According to DFT-PBEsol, LiTaO3 (R-3c) (+1% uniaxial strain along [0001]) has an average transverse strain of -0.288 %.

At the PET-MAD-S 1.6+D3(BJ) (machine-learned potential) level, tetragonal potassium tetrafluorogallate (I4̄m2, tetragonal) shows an arithmetic mean of the Voigt and Reuss shear moduli of 16.30 GPa, a polycrystalline Young's modulus (Hill) of 41.54 GPa, a stiffness matrix element C11 of 60.21 GPa, a stiffness matrix element C12 of 21.45 GPa, a stiffness matrix element C13 of 19.06 GPa and a stiffness matrix element C33 of 41.07 GPa.

At the AM05 level, Ti4CN3 (Cmmm) (+0.5% biaxial strain in the (100) plane) shows an average volume per atom of 9.6 A^3/atom.

According to DFT-PBEsol, monoclinic Ge₅Sn₇ (Cm, monoclinic) has an average volume per atom of 29.6 A^3/atom.

At the DFT-PBE level, rock-salt vanadium nitride shows a density of electronic states g(E) within roughly 0.2 eV on either side of the Fermi level of 0.882 states/eV per atom, an arithmetic mean of the Voigt and Reuss shear moduli of 156.7 GPa, a polycrystalline Young's modulus (Hill) of 403.3 GPa, a stiffness matrix element C11 of 620.2 GPa, a stiffness matrix element C12 of 162.6 GPa and a stiffness matrix element C44 of 121.1 GPa. In the lab, VN (Fm-3m) shows a shear modulus of 159 GPa (isotropic average) and a Young's modulus of 380 GPa (cubic, 298 K). In the lab, VN (Fm-3m) shows a C11 of 533 GPa (film, line-focus acoustic microscopy) and a C44 of 133 GPa (film, line-focus acoustic microscopy). In the lab, VN (cubic, Fm-3m) shows a C12 of 121 GPa (epitaxial single-crystal film on MgO(001), 1.2 um thick, SAW velocity directional variation).

At the PBE+D3(BJ) level, B2NP (Cmm2) shows a formation energy per atom of -0.21 eV atom⁻¹.

According to PBE+D3, orthorhombic MgSnP₂ (Ima2, orthorhombic) has a formation energy per atom of 0.15 eV atom⁻¹.

At the DFT-r2SCAN level, orthorhombic WMoN₂ (Pmm2, orthorhombic) shows a density of electronic states g(E) within roughly 0.2 eV on either side of the Fermi level of 0.521 states/eV per atom and an average Fermi velocity of 5.542 10⁵ m/s.

At the DFT-PBEsol level, cubic Ga₄N (Pm3̄m, cubic) shows a formation energy per atom of 0.36 eV atom⁻¹.

According to LDA+U, NiPS3 (C2/m) has a net magnetic moment μ of 0.00 μ_B/atom.

At the PET-OMat-S (machine-learned potential) level, TaNbC (P3m1) shows an average volume per atom of 14.1 A^3/atom.

According to DFT-PBE, Hf3Si3N8 (R3) (on the lattice of Ge3Si3N8) has a computed minimum direct band gap of 2.098 eV.